{"formula": "B1 Mo1 Re2", "sg": "Cmcm", "xc": "GGA-PBEsol", "bulk modulus [GPa]": 365}
{"formula": "As4 S3 Te3", "sg": "P1", "xc": "r²SCAN+rVV10", "bulk modulus [GPa]": 19}
{"formula": "TiOsIr2", "sg": "P4/mmm", "xc": "r²SCAN", "bulk modulus [GPa]": 323}
{"formula": "Al1 Be2 Li1 S4", "sg": "Pna21", "xc": "r²SCAN", "bulk modulus [GPa]": 73}
{"formula": "Cd2 Ga1 Li1 Mg4", "sg": "I4/mcm", "xc": "r²SCAN", "bulk modulus [GPa]": 46}
{"formula": "I1 Nb1 Te1", "sg": "R3m", "xc": "r²SCAN+rVV10", "bulk modulus [GPa]": 45}
{"formula": "ThSc3Ru4", "sg": "R-3m", "xc": "r²SCAN", "bulk modulus [GPa]": 151}
{"formula": "B6 Li1 Ni20 Si2", "sg": "Fm-3m", "xc": "r²SCAN", "bulk modulus [GPa]": 241}
{"formula": "As3 Cl1 Na4 O12 Zn3", "sg": "P-43n", "xc": "r²SCAN", "bulk modulus [GPa]": 49}
{"formula": "Mo1 Re3 Si4", "sg": "R3", "xc": "r²SCAN", "bulk modulus [GPa]": 258}
{"formula": "NaCr2RhO8", "sg": "C2/m", "xc": "r²SCAN+U", "bulk modulus [GPa]": 46}
{"formula": "Sr2RuC18H18Br6", "sg": "P-1", "xc": "r²SCAN+rVV10", "bulk modulus [GPa]": 42}
{"formula": "pyrite-type stannic oxide", "xc": "r²SCAN", "bulk modulus [GPa]": 229, "measured": "bulk modulus 246 GPa (powder, multi-anvil X-ray diffraction)"}
{"formula": "Hf2 N2 O1", "sg": "P1", "xc": "r²SCAN", "bulk modulus [GPa]": 226}
{"formula": "Hg1 Ni1 O3", "sg": "R-3", "xc": "r²SCAN+U", "bulk modulus [GPa]": 159}
{"formula": "Ac2Sn2O7", "sg": "Fd-3m", "xc": "r²SCAN", "bulk modulus [GPa]": 163}
{"formula": "YAlS3", "sg": "Pnma", "xc": "r²SCAN", "bulk modulus [GPa]": 90}
{"formula": "C4 Ti1", "sg": "R-3m", "xc": "r²SCAN", "bulk modulus [GPa]": 313}
{"formula": "Al4 Be2 Mn1", "sg": "Cmcm", "xc": "r²SCAN", "bulk modulus [GPa]": 104}
{"formula": "B2 C1 Er1 Fe2", "sg": "I4/mmm", "xc": "r²SCAN", "bulk modulus [GPa]": 143}
{"formula": "B6 Mg1 Sc2", "sg": "Pbam", "xc": "r²SCAN", "bulk modulus [GPa]": 177}
{"formula": "Bi4 Ga4 In6 O21 Sc2", "sg": "Cm", "xc": "r²SCAN", "bulk modulus [GPa]": 125}
{"formula": "Ca4CdSi7", "sg": "P-6m2", "xc": "r²SCAN", "bulk modulus [GPa]": 61}
{"formula": "C3 Si4 Sr4", "sg": "P21", "xc": "r²SCAN", "bulk modulus [GPa]": 43}
{"formula": "Be1 Cd4 S5", "sg": "I-4", "xc": "r²SCAN", "bulk modulus [GPa]": 66}
{"formula": "Ca1 Fe1 O12 Sb4", "sg": "P-1", "xc": "r²SCAN+U", "bulk modulus [GPa]": 121}
{"formula": "NaCl-type manganese mononitride", "xc": "r²SCAN", "bulk modulus [GPa]": 204, "measured": "MnN (I4/mmm): bulk modulus 173 GPa (powder, X-ray diffraction in a diamond anvil cell)"}
{"formula": "As1 Au3 S3", "sg": "P-3m1", "xc": "r²SCAN+rVV10", "bulk modulus [GPa]": 18}
{"formula": "TlBiTe2 (thallium bismuth ditelluride)", "sg": "R3m", "xc": "r²SCAN", "bulk modulus [GPa]": 29}
{"formula": "B4 C1 Zr3", "sg": "R-3m", "xc": "GGA-PBEsol", "bulk modulus [GPa]": 244}
{"formula": "As4 Ga2 Mg1 Si1", "sg": "Pmn21", "xc": "r²SCAN+rVV10", "bulk modulus [GPa]": 70}
{"formula": "BaMn2OTe2", "sg": "Imm2", "xc": "r²SCAN+rVV10", "bulk modulus [GPa]": 45}